First-principles data

PET-OMat-S (machine-learned potential) predicts that RuGe in Pm-3m (uniaxially strained by -2.4% along [001]) has an energy relative to the unstrained structure of 8.621 meV/atom and a longitudinal stress in uniaxial tension (+) or compression (−) of -8.467 GPa. HSE03 predicts that BaSrTi2O6 in P4/mmm has a theoretical Eg^dir of 3.144 eV. Experiment gives BaSrTi2O6 (alloy, Pm-3m) a smallest direct gap of 3.96 eV (film, optical transmittance). PBE predicts that L12 CuPt3 (sheared by +2.4% between the [110] and [001] axes) (remark: doubtful) has a mean Fermi speed of 3.857 10⁵ m/s. PBE gives CoCuIn in P3m1 an enthalpy of formation of 0.20 eV atom⁻¹. PBE predicts that Ag2CuAl9 in P4/mmm has a density of states within about 0.4 eV of the Fermi energy of 0.370 states/eV per atom. PBE gives NaNiSe2 in C2/c ((001) in-plane biaxial strain of -2%) an atomic volume of 22.0 Å^3/atom. PBE+D3(BJ) predicts that ordered W0.75Mo0.25Se2 in Imm2 has an a-axis lattice constant of 3.280 angstrom, a unit-cell edge length b of 25.54 angstrom, a unit cell dimension c of 5.682 angstrom, a density ρ of 8.924 g/cm³, a nearest-neighbor distance averaged over all atoms of 2.533 angstrom and a minimum first-shell distance around Mo of 2.530 angstrom. LDA gives La2RuAlO6 in P4/mmm a density ρ of 7.458 g/cm³, a nearest-neighbor distance averaged over all atoms of 2.042 angstrom, an a-axis lattice constant of 3.826 angstrom, a unit cell dimension c of 7.634 angstrom and an average Ru-site bond length (6 nearest neighbors) of 1.938 angstrom.